Simulation summary

compound, space group, case, theory, remark, result, measured
SrSc2PbO6, "P4/mmm, no. 123", at 2 GPa, DFT (PBE), -, density of states within about 0.2 eV of the Fermi level 0.975 states/eV per atom, -
Ti2Nb2Co5Ni, "P4/mmm, no. 123", "uniaxial ε_[110] = +1.5%, ε⊥ = 0", DFT (PBE), -, mean distance to the nearest neighbour 2.558 Å; shortest distance from Nb to its first shell of neighbours 2.539 Å; longest distance from Nb to its first shell of neighbours 2.709 Å, -
Ca3AsSb, "Pm-3m, no. 221", uniaxial strain ∥ [110]: +1.2%, GW (G₀W₀@PBE), -, theoretical band gap 0.91 eV, -
TiMoC, "P3m1, no. 156", -, DFT (PBE), -, density of states within about 0.2 eV of the Fermi level 0.619 states/eV per atom; mean Fermi velocity 2.002 10⁵ m/s, -
Hf2P, "P-62m, no. 189", biaxially strained by +1.5% in the (0001) plane, r2SCAN meta-GGA, -, strain normal to the (0001) plane -1.248 %, -
Cr2HfTiN4, "P2/m, no. 10", -, DFT (PBEsol), doubtful, density of states within about 0.2 eV of the Fermi level 0.254 states/eV per atom; spin polarisation near the Fermi level -63.08 %; largest spin moment on one atom 2.522 μB, -
Li4OS, "P-43m, no. 215", -, DFT (PBEsol), doubtful: the cell is unstable against strain in DFT, elastic constant C11 31.88 GPa; elastic constant C12 34.33 GPa; elastic constant C44 -1817 GPa, -
LiCo3Al2O8, "R3m, no. 160", -, r2SCAN meta-GGA, -, net moment 0.00 μB per atom, -
Co7PtPd6, "P4/mmm, no. 123", at 8 GPa, EAM (force field), -, volume 12.6 Å³ per atom, -
BaCa2Ti3O9, "Cmmm, no. 65", -, rigid-ion Morse (force field), -, bulk modulus 172 GPa, -
ZrVW, "Imma, no. 74", biaxially strained by +2.4% in the (010) plane, DFT (PBE), -, volume 17.9 Å³ per atom, -
YAlO3, "Imma, no. 74", "biaxially strained by +2% in the (001) plane, cell otherwise fixed", DFT (PBEsol), -, mean distance to the nearest neighbour 1.979 Å; shortest distance from Al to its first shell of neighbours 1.906 Å; longest distance from Al to its first shell of neighbours 1.954 Å, -
NaIF2, "R-3m, no. 166", -, DFT (PBEsol), -, mean electron mass 0.73 electron masses, -
Cr2MoN3, "P-62c, no. 190", -, BLYP, -, net moment 0.19 μB per atom, -
In4SbAs2P, "P-42m, no. 111", biaxially strained by -1% in the (110) plane, DFT (PBEsol), -, "energy relative to the unstrained cell 1.872 meV/atom; mean in-plane stress, positive in tension -1.024 GPa", -
Ca2NH, P-3m1, -, DFT (PBE), without LO-TO splitting, top optical phonon 738 cm⁻¹, -
Sr2TiSnO6, Amm2, -, LDA+U, doubtful, volume 12.4 Å³ per atom, -
Pb4Mn2O7, "Cmce, no. 64", -, PBE+U, -, volume 16.3 Å³ per atom, -
IrNbS, Pmn21, -, DFT (PBEsol), -, mean electron mass 0.61 electron masses, -
AgZn, "Pm-3m, no. 221", at the lattice parameters of CuZn, DFT-LDA, -, bulk modulus 383 GPa, -
Ta2NiS5, "Cmcm, no. 63", biaxially strained by +0.5% in the (010) plane, PBE+D3(BJ), -, lattice constant a 3.382 Å; lattice constant b 11.95 Å; lattice constant c 15.09 Å; density 6.327 g/cm³; mean distance to the nearest neighbour 2.340 Å; shortest distance from S to its first shell of neighbours 2.210 Å, "Ta2NiS5 (orthorhombic, Cmcm): a = 3.415, b = 12.146, c = 15.097 Å (earlier experimental structure determination, on the paper's own axes)"
Co2GeS2Se, "P21, no. 4", -, PET-OMat-S (machine-learned potential), -, volume 14.7 Å³ per atom, -
Hf3SnO8, "C2/c, no. 15", -, DFT (PBEsol), doubtful: it includes the strain energy of another functional's geometry, energy of formation -3.14 eV per atom, -
Pt3NiGeSi3, "Pm, no. 6", biaxially strained by -1.6% in the (001) plane, MACE-MPA-0 (machine-learned potential), -, "energy relative to the unstrained cell 5.613 meV/atom; mean in-plane stress, positive in tension -3.832 GPa", -